First-principles data

Task: estimate the r²SCAN result for chalcopyrite CdGeP2 (space group I-42d) (on the r2SCAN+D4 structure) (remark: of the electrons alone, at long wavelengths).
Answer: refractive index (RI) 3.28 and Δn 0.0209
In experiments on CdGeP2 (I-42d), the refractive index is 3.15 (chalcopyrite, at 10600 nm) and the size of the birefringence is 0.0551 (at 850 nm, optically positive, prism).

Q: What does r²SCAN+rVV10 with independent particles and r²SCAN+rVV10's gap give for paraelectric SbSI (space group Pnma) (on the r2SCAN+rVV10 structure) (remark: at long wavelengths)?
A: The refractive index (RI) is 3.23 and the Δn is 0.697.
When SbSI (phase not stated) is measured, the refractive index is 3.63 (single crystal, at 633 nm, middle principal value).

Q: What does revPBE+D3 give for rocksalt potassium bromide (remark: of the electrons alone, at long wavelengths)?
A: The refractive index (RI) is 1.58 and the Δn is 0.000.
Experimentally, it has a refractive index of 1.56 (at 587.6 nm, 295 K).

Task: estimate the r²SCAN0 result for tetragonal calcium tungstate (CaWO4) (space group I41/a, tetragonal) (remark: of the electrons alone, at long wavelengths).
Answer: refractive index (RI) 1.83 and Δn 0.00772
Experiment gives it a refractive index of 1.92 (scheelite, at 589 nm, mean index) and a size of the birefringence of 0.017 (scheelite, at 589 nm).